Calculated properties

Sr₂TiSnO₆ (space group #123), at 8 GPa by rigid-ion Morse (force field) -> volume per atom 12 Å^3/atom
CsCl-type NiAl, -3% biaxial strain in the (110) plane, other dimensions held by EAM (force field) -> E_strain 27.51 meV per atom, average in-plane stress (tensile positive) -14.13 GPa
CoNi₃GeSi₃ (space group #6), +1% biaxial strain in the (010) plane by r2SCAN -> density of states within about 0.2 eV of the Fermi energy 0.277 states/eV per atom, E_strain 0.881 meV per atom, average in-plane stress (tensile positive) 1.109 GPa
K₂MgMnF₆ (space group #123) by PBE+U -> net magnetization 0.0 μ_B/atom
WMo3S8 (space group Pmm2), at 3 GPa by HSE06@PBE -> calculated electronic band gap 1.1 eV
2H-WS₂ (space group #194) by PET-OMat-S (machine-learned potential) (remark: doubtful: it includes the strain energy of another functional's geometry) -> energy per atom referenced to the R3m structure -3.02 meV per atom
Ge₂Y₂Te₅ (space group #164) by GLLB-SC -> harmonic average of the effective mass of holes over crystal directions 1.123 m_0
CuBiS2 (space group Pnma), +1.2% biaxial strain in the (001) plane by RPBE -> volume per atom 24 Å^3/atom; vs observed: unstrained CuBiS2 (Pnma): volume = 21.85 Å³/atom (diffraction)